DFT results

Within HSE06 hybrid DFT, the (001) orthorhombic lead dichloride surface (film thickness 10.0 Å) is found to have an ionization energy of 7.8 eV.
monoclinic Hg<sub>3</sub>Mg<sub>6</sub>S<sub>2</sub>Se<sub>4</sub>Te<sub>3</sub> [Cm] was studied in r2SCAN meta-GGA, where its volume equals 28 Å³/atom.
Within DFT (PBEsol), Sr<sub>La</sub> (6-fold site) in trigonal AlB<sub>2</sub>La<sub>3</sub>Pt<sub>9</sub> [P-3m1] (1 out of 6) is found to have a density of states within about 0.4 eV of the Fermi level of 0.229 states/eV per atom.
Zn<sub>In</sub> (site 3 of 7) in monoclinic AsIn<sub>7</sub>N<sub>3</sub>P<sub>3</sub> [Cm] (1 out of 14) was studied in HSE06 hybrid DFT, where its substitution energy equals 0.5 eV.
Within r2SCAN meta-GGA, v<sub>In</sub><sup>0</sup> (next to 1 Bi and 5 Te) in tetragonal BiIn<sub>4</sub>Te<sub>3</sub> [I4/mmm] (32-atom cell, μ<sub>i</sub> = μ<sub>i</sub>(pure element)) is found to have a defect formation energy of 0.6 eV.
Within MACE-MPA-0 (machine-learned potential), the (001) orthorhombic Ge<sub>6</sub>Nb<sub>2</sub>Ti surface [C222] (film thickness 6.8 Å) is found to have a surface energy of 1.6 J/m2.
Within r2SCAN meta-GGA, monoclinic N<sub>2</sub>Si<sub>3</sub>Ti<sub>6</sub> [C2/m] is found to have a density of 4.369 g/cm³, a mean distance to the nearest neighbour of 2.173 Å, a lattice constant a of 5.167 Å, a lattice constant b of 9.377 Å, a lattice constant c of 6.483 Å and a β of the conventional cell of 104.8 °.
Within r2SCAN meta-GGA, the (100) orthorhombic GeNbNi surface [Pnma] (film thickness 9.4 Å) is found to have a density of states within about 0.2 eV of the Fermi level of 0.881 states/eV per atom.
Within vdW-DF3-opt1, tetragonal Pt<sub>2</sub>RhZn<sub>4</sub> [I4/mmm] is found to have an energy of formation of -0.4 eV/atom.
Within HSE06 hybrid DFT, the (100) tetragonal Cu<sub>2</sub>MgY<sub>2</sub> surface [P4/mbm] (film thickness 3.8 Å) (remark: doubtful: it includes the strain energy of another functional's geometry) is found to have a surface energy of 1.2 J/m2.
Within HSE06 hybrid DFT, v<sub>Ca</sub><sup>0</sup> in monoclinic Ag<sub>2</sub>Ba<sub>2</sub>CaS<sub>4</sub> [C2/m] (supercell of 36 atoms) is found to have a calculated widest gap near the Fermi level of 2.485 eV and a calculated gap between filled and empty levels of 0.000 eV.
Within r2SCAN meta-GGA, Ge<sub>i</sub><sup>0</sup> in tetragonal Ge<sub>4</sub>TaZr<sub>5</sub> [P4/m] (supercell of 30 atoms) is found to have a density of states within about 0.4 eV of the Fermi level of 0.486 states/eV per atom.
Zn4As7P [P1] was studied in HSE06 hybrid DFT, where its mean electron mass equals 0.45 m_e.
the (010) orthorhombic Na<sub>2</sub>PtS<sub>2</sub> surface [Immm] (film thickness 9.9 Å) was studied in r2SCAN+D3(BJ)-ATM, where its surface energy equals 0.7 J/m2.
Within DFT-LDA, tetragonal Pd<sub>2</sub>ScY [P4/mmm] (remark: doubtful: it includes the strain energy of another functional's geometry) is found to have an energy of formation of -0.9 eV/atom.
Within MACE-MPA-0 (machine-learned potential), Cd<sub>Al</sub> in rhombohedral Al<sub>2</sub>LaMgPt<sub>4</sub> [R-3m] (1 out of 8) is found to have a substitution energy of 1.4 eV.
Within DFT (PBEsol), the (101) tetragonal Ge<sub>2</sub>TiZr<sub>2</sub> surface [P4/mbm] (film thickness 11.6 Å) is found to have a calculated band gap of 0.0 eV.
Within r2SCAN meta-GGA, Ni<sub>Rh</sub> in cubic HfRhScZn [F-43m] (1 out of 8) is found to have a density of states within about 0.4 eV of the Fermi level of 0.623 states/eV per atom.
Within PET-OMat-S (machine-learned potential), cubic ordered PuSb<sub>0.25</sub>P<sub>0.75</sub> [Pm-3m] is found to have an energy of formation of -1.0 eV/atom.
Within DFT (PBEsol), the (010) surface of InCu3O2 [Cmce] (11.0 Å film) is found to have an ionization energy of 4.8 eV.
Within HSE12, v<sub>Hf</sub><sup>0</sup> (site 1 of 2) in rhombohedral C<sub>5</sub>Hf<sub>2</sub>MoZr<sub>2</sub> [R3m] (supercell of 30 atoms) (remark: doubtful: the cells may differ in a second way, such as a distortion that only some of them made, so their differences needn't come from the stated change) is found to have a density of states within about 0.4 eV of the Fermi level of 0.275 states/eV per atom.
Within HSE06 hybrid DFT, hexagonal elemental manganese (Mn) [P6/mmm] is found to have a volume of 10 Å³/atom. Experimentally, Mn (I-43m) has a volume of 12.21 Å³/atom (298 K, diffraction).
Within HSE06 hybrid DFT, In<sub>Ag</sub> in cubic AgCaPt<sub>4</sub> [F-43m] (1 out of 8) (remark: doubtful: it includes the strain energy of another functional's geometry) is found to have a substitution energy of -1.0 eV.
Within vdW-DF-cx, tetragonal AlLaZn<sub>3</sub> [I4mm] is found to have a density of states within about 0.2 eV of the Fermi level of 0.443 states/eV per atom.